Computed values

columbite-type SnO2 was studied in r²SCAN+rVV10, where its electron effective mass equals 0.21 m₀. In the lab, SnO2 (P42/mnm) shows an electron mass of 0.3 m_e (density-of-states).
Within DFT-r2SCAN, Mo3WN4 (P63mc) is found to have an a-axis length of 5.727 Å, a c-axis lattice parameter of 5.666 Å, a density of 10.89 g/cc, a mean distance to the closest neighbouring atom of 2.141 Å, a shortest center-to-vertex distance in the Mo coordination polyhedron of 2.168 Å and a longest Mo bond length in the first coordination shell of 2.216 Å.
corundum-type Tl2O3 was studied in SevenNet-0 (machine-learned potential) (remark: without LO-TO splitting), where its highest phonon wavenumber at q = 0 (without LO–TO splitting) equals 492 1/cm.
B2 PtMn (Pm-3m) was studied in revPBE (remark: not the ground state), where its total magnetic moment per atom equals 2.24 μB per atom.
Within DFT-PBEsol, Fe2SSe (P21/m) (-2% [100] uniaxial strain) (remark: doubtful) is found to have a DOS within ~0.2 eV of E_F of 0.406 states/eV per atom.
Within DFT-PBEsol, ZrTiCN (P4/mmm) (+3% [100] uniaxial strain) is found to have a mean atomic volume of 11.3 A^3/atom.
Within DFT-PBEsol, SnZnPd2La2 (Pc) ((100)-plane biaxial strain: -1.2%) is found to have a mean atomic volume of 22.7 A^3/atom.
In3As2Sb (P1) ((010)-plane biaxial strain: +0.75%) was studied in DFT-r2SCAN, where its theoretical E_gap equals 0.00 eV.
Within DFT-PBE, AgLi (Pm-3m) (at the lattice parameters of ScAg) is found to have a theoretical E_gap of 0.00 eV.
Hf2Sm2O7 (Fd-3m) was studied in DFT-PBE, where its mean atomic volume equals 13.7 A^3/atom.
ZnSnS3 (P3m1) (started as P3m1) was studied in revPBE+D3 (remark: doubtful: it includes the strain energy of another functional's geometry), where its formation energy per atom equals -0.56 eV per atom.
AuBSi (P63/mmc) was studied in MACE-MPA-0 (machine-learned potential) (remark: doubtful: it relaxed to a cell whose proportions differ from the given one's by over 8%), where its frequency of the lowest Γ-point optical mode (negative values denote imaginary frequencies) equals -173.9 1/cm.
Within MACE-MPA-0 (machine-learned potential), an atomically thin sheet of In2SeS (remark: without LO-TO splitting) is found to have a highest phonon wavenumber at q = 0 (without LO–TO splitting) of 265 1/cm.
Within DFT-PBE, Mg3SSeTe (P3m1) (at 2 GPa) is found to have an orientationally averaged effective hole mass (harmonic average) of 0.463 m₀.
WMnO4 (Cmmm) was studied in SevenNet-l3i5 (machine-learned potential), where its bulk modulus B_0 equals 130 GPa. As measured, WMnO4 (P2/c) has a bulk modulus of 131 GPa (single crystal, high-pressure single-crystal diffraction of Macavei and Schulz).
Within DFT-PBE, PbZrBa2O6 (P4/mmm) is found to have a theoretical min. direct gap of 0.545 eV.
Within MACE-MPA-0 (machine-learned potential), In3ScO6 (R3) is found to have a Hill-averaged shear modulus G_H of 64.80 GPa, a Hill-averaged Young's modulus of 170.8 GPa, a C11 of 265.7 GPa, a C12 of 134.2 GPa, a C13 of 103.5 GPa and a C33 of 210.2 GPa.
Within DFT-PBEsol, Ga2InN3 (P3m1) (+2% (0001) biaxial strain, out-of-plane dimension fixed) is found to have a theoretical E_gap of 0.42 eV.
Within DFT-PBEsol, ZrNbC2 (R-3m) is found to have a DOS within ~0.2 eV of E_F of 0.315 states/eV per atom and an average Fermi velocity of 6.316 10⁵ m/s.
Within DFT-PBE, a sheet of InSbSeTe2 (on the lattice of BiSbSeTe2) (remark: doubtful) is found to have a CBM depth below vacuum of 4.52 eV.
cubic SrF2 was studied in DFT-PBE, where its mean atomic volume equals 16.8 A^3/atom. Experiment gives it a volume of 16.26 Å³/atom (diffraction).
Zn6S3Se2Te (P3m1) was studied in DFT-PBE, where its formation energy per atom equals -0.68 eV per atom.
Within PW91, perovskite CdCsF3 ((001)-plane biaxial strain: -1.6%) (remark: doubtful) is found to have an orientationally averaged effective hole mass (harmonic average) of 0.948 m₀.
Within DFT (LDA), PbSi3C2Ge2 (P3m1) (at a pressure of 4 GPa) is found to have a mean atomic volume of 15.1 A^3/atom.